Simulation summary

MnRh2ZnSb (I4/mmm) by r²SCAN → volume 16.4 Å³/atom
ordered GaSe0.5S0.5 (#160) by r²SCAN → volume 24.1 Å³/atom
ordered Hg0.5Cd0.25Zn0.25S (#3) by r²SCAN → volume 24.1 Å³/atom
TiO2 (I4/m) by r²SCAN → volume 11.5 Å³/atom; vs lab value: TiO2 (P42/mnm): volume 10.38 Å³/atom (diffraction)
scandium fluoride (ScF3) (#221) by HSE06 → volume 16.4 Å³/atom; vs lab value: volume 16.15 Å³/atom (300 K, diffraction)
B4 C36 Sc15 Zr21 (#123) by r²SCAN → volume 12.8 Å³/atom
kesterite-type Cu2ZnSiTe4 by r²SCAN+rVV10 → volume 26.2 Å³/atom
Rb2NaInF6 (Fm-3m) by r²SCAN → volume 16.2 Å³/atom